At the G0W0@r2SCAN level, AlY4N3 (P63/mmc) shows a τ_e at 2 eV (G₀W₀) of 5.1 fs, an inelastic mean free path of electrons at 2 eV from one-shot GW of 1.9 nm and an inelastic mean free path of electrons at 5 eV from one-shot GW of 0.7 nm.
At the Boltzmann equation in r2SCAN+rVV10 level, dolomite-type MgSnB2O6 shows an off-diagonal share of the lattice thermal conductivity at 300 K from r2SCAN Boltzmann transport of 1.39 %, a highest-to-lowest directional ratio of lattice thermal conductivity κ_l at 300 K obtained by solving the BTE with r2SCAN force constants of 1.42, a r2SCAN BTE phonon thermal conductivity κ_ph in the direction of poorest heat conduction at 300 K of 13.58 W m⁻¹ K⁻¹, a ⟨Γ/ω⟩ (phonon BTE, r2SCAN, 300 K) of 0.73 % and an average lattice thermal conductivity at 300 K from the Boltzmann transport equation with r2SCAN of 17.37 W m⁻¹ K⁻¹.
At the r²SCAN level, a NbSbO5(111) slab (Cc) (remark: may be polar) shows a surface energy σ of 0.90 J/m^2.
According to r²SCAN, MnTl3O4 (P63) has a K_0 of 11 GPa.
At the r²SCAN level, AlGa3Ca3 (Imm2) (spin-orbit: if heavy) shows a ρ(300 K) for 8 nm × 8 nm wire (r2SCAN, SOC-corrected where applicable) of 34.8 micro-ohm cm.
According to r2SCAN, from the Fermi surface, InSb2Te4 (R-3m) has an average Drude plasma frequency of 2.54 eV.
According to AMSET without the carriers' screening of phonons (r2SCAN's bands fitted to HSE06's, with spin-orbit coupling), GaKSb4 (Pnma) has a POP share of the total hole scattering rate at 600 K (pure crystal) of 87 %, a p-type power factor anisotropy at 600 K (AMSET, best-axis peak over worst-axis value at the same doping) of 69.6, a maximum p-type power factor along the best axis at 600 K from AMSET of 26.6 μW/(cm K²), an AMSET-predicted p-type electrical conductivity at a carrier density of 10¹⁹ cm⁻³ and T = 600 K of 89 S/cm and an AMSET-calculated mobility at 600 K for a hole concentration of 10¹⁹ cm⁻³ of 56 cm2/V·s.
At the r²SCAN level, Pm3Tm (P63/mmc) (remark: 4f levels left out) shows a calculated electronic band gap of 0.00 eV.
According to r²SCAN, Co3FeB4 (Pm) has a D_calc of 7.46 g/cm3, an energy relative to competing phases of 26 meV per atom, an E_coh per atom of 5.71 eV per atom and an electronic DOS g(E_F) of 0.27 per eV per atom.
At the Boltzmann equation in r2SCAN level, BiBa2H (P4/nmm) shows an off-diagonal share of the lattice thermal conductivity at 300 K from r2SCAN Boltzmann transport of 3.67 %, a highest-to-lowest directional ratio of lattice thermal conductivity κ_l at 300 K obtained by solving the BTE with r2SCAN force constants of 1.43, a r2SCAN BTE phonon thermal conductivity κ_ph in the direction of poorest heat conduction at 300 K of 1.36 W m⁻¹ K⁻¹, a ⟨Γ/ω⟩ (phonon BTE, r2SCAN, 300 K) of 3.65 % and an average κ_L (r2SCAN, 300 K) of 1.75 W m⁻¹ K⁻¹.
At the r2SCAN, for the best-conducting or the mean polarisation level, Ca2RhCu3 (R-3m) (remark: above a zero of ε1 at 0.57 eV that is too damped to count) shows a lowest plasmon energy ħω_p (highest-conductivity or averaged polarization) of 9.91 eV.
At the r²SCAN level, CuAsTe (Pnma) shows a K_0 of 60 GPa.
According to HSE06, YSb(PO4)2 (I-4m2) has a formation energy from the elements of -2.49 eV per atom.
At the G0W0@r2SCAN, with spin-orbit coupling where it matters, at 300 K level, Ag2HgGeS4 (Pna21) shows a G0W0 electron density-of-states effective mass of 0.15 m_0.
At the r²SCAN level, Fe4SrAs12 skutterudite shows a calculated electronic band gap of 0.00 eV. In experiments on Fe4SrAs12 (Im-3), the band gap is 0 eV (filled skutterudite, a metal, no gap).
At the optB86b-vdW level, ZnBaSi (P63/mmc) shows a cell volume per atom of 26.4 Å³/atom. As measured, it has a volume of 26.90 Å³/atom (diffraction).